formula & symmetry & case & functional & result & observed \\
\hline
AuSbAs & P213, cubic & - & Eliashberg theory (on r2SCAN's linear response, with PBEsol's spin-orbit correction) & product λ⟨ω²⟩ of EPC constant and mean square phonon frequency 79.4 meV²; logarithmic moment ω_log of the Eliashberg spectral function at the r2SCAN level, after any spin-orbit correction 10.2 meV & - \\
KCu2TaSe4 & Ama2, orthorhombic & - & DFT (r2SCAN) & formation energy from the elements -0.86 eV atom⁻¹ & - \\
La2SnO2 & I4/mmm, tetragonal & - & r2SCAN+rVV10 & compression modulus 59 GPa & - \\
CaZn7O8 & P3m1 & (21-30) surface & DFT (r2SCAN) & surface energy per unit area 0.99 J/m² & - \\
Hf4CN3 & R-3m, rhombohedral & - & DFT (r2SCAN) & modulus of rigidity 182 GPa; Young's modulus E 445 GPa & - \\
fcc Th & - & - & DFT (r2SCAN) & modulus of rigidity 41 GPa; Young's modulus E 99 GPa & shear modulus = 27.6 GPa, Young's modulus = 68.65 GPa (298 K) \\
Li2AgIn & F-43m & (110) surface & DFT (r2SCAN) & surface energy per unit area 0.79 J/m² & - \\
ordered Cd0.8Zn0.2O & R3m, rhombohedral & - & DFT (r2SCAN) & ρ 6.44 g/cm³; E_compound − E_competing phases 110 meV/atom; cohesive energy (E_coh) 3.22 eV atom⁻¹ & - \\
Ti2V2C3 & C2/m, monoclinic & - & DFT (r2SCAN) & formation energy from the elements -0.82 eV atom⁻¹ & - \\
HgIn4Te3(010) surface & P2/c, monoclinic & - & r2SCAN+rVV10 & WF 4.25 eV & - \\
CaNi5Si2 & I4/mmm, tetragonal & spin-orbit: if heavy & DFT (r2SCAN) & r2SCAN resistivity of a square wire of width 8 nm at room temperature, including any spin-orbit correction 23.1 uOhm cm & - \\
Na2FeAlSi4O12 & C2, monoclinic & - & PBEsol+DMFT at 600 K with no U on the anions & photon energy at α = 5 × 10⁴ cm⁻¹ for an insulator in DMFT 5.5 eV; DMFT absorption coefficient at 633 nm 0.0 per μm; reflectance at a wavelength of 633 nm from dynamical mean-field theory 7 %; paramagnetic-phase gap from DMFT optics 4.1 eV; fraction of incident solar energy absorbed by the 200 nm insulating layer in DMFT 0.00 % & - \\
CuHg2GaS4 & I-4 & - & r2SCANh & total magnetic moment per atom 0.00 Bohr magnetons per atom & - \\
CuCd2BS4 & I-4, tetragonal & temperature: 300 & DFT (r2SCAN) & κL along the highest-κ direction at room temperature (r2SCAN, BTE) 4.35 W/(m K); isotope-pure κph at room temperature, averaged over directions (BTE, r2SCAN) 3.97 W/(m K); 4ph scattering rate Γ_4ph normalised by the total rate for heat-carrying modes at room temperature (BTE with r2SCAN force constants) 13.0 %; phonon mean free path at 50% cumulative lattice thermal conductivity at room temperature (BTE, r2SCAN) 94.8 nm; κ_lat along the a axis at room temperature from the phonon Boltzmann equation in r2SCAN 4.35 W/(m K); r2SCAN lattice thermal conductivity κL in the b direction at room temperature from the phonon Boltzmann equation 4.35 W/(m K) & - \\
TbCu2In(331) surface & Fm-3m, cubic & - & DFT-PBEsol & surface energy per unit area 1.49 J/m² & - \\
Ho2NiSi & Amm2, orthorhombic & - & DFT (r2SCAN) & formation energy from the elements -0.68 eV atom⁻¹ & - \\
Zr2Zn & I4/mcm, tetragonal & - & DFT (r2SCAN) & total magnetic moment per atom 0.00 Bohr magnetons per atom & - \\
α-V3S & - & - & DFT (r2SCAN) & volume per atom 12.5 A^3/atom & volume = 12.86 Å³/atom (diffraction) \\
Li3Ti2V3O10 & P-1, triclinic & - & r2SCAN+U with the gap of HSE06, with independent particles & Im(ñ) of the film at 193 nm 0.91; refractive index n of the film at 193 nm 2.48 & - \\
NdCuAg(20-1) surface & C2/m, monoclinic & - & DFT (r2SCAN) & surface energy per unit area 0.98 J/m² & - \\
In4SnTe7 & Pmn21 & - & MPB, on r2SCAN+rVV10 with the gap of HSE06 & min. wavelength for anomalous dispersion (negative β2) in a waveguide 969 nm & - \\
La4Bi3Te & I4/mmm, tetragonal & - & DFT-PBEsol & formation energy from the elements -1.22 eV atom⁻¹ & - \\
CdI2-type SiS2 & - & temperature: 600, carriers: holes, doping: 19 & DFT (r2SCAN) & ratio of POP to total scattering rate for holes in the pristine crystal at T = 600 K 72 %; hole POP scattering rate at 600 K (undoped crystal) 137.5 per ps; valence-band deformation potential 4.1 eV; ε∞ (AMSET input) 6.2 & - \\
MgBeSi2Sb4 & I-4, tetragonal & - & strained cells' stresses (r2SCAN) & AMSET input longitudinal modulus 95 GPa & - \\